Q: What does rev-vdW-DF2 give for PtS2 (platinum(IV) sulfide) (P-3m1)?
A: The atomic volume is 19 Å³ per atom.
In experiments on it, the volume is 18.26 Å³/atom (diffraction).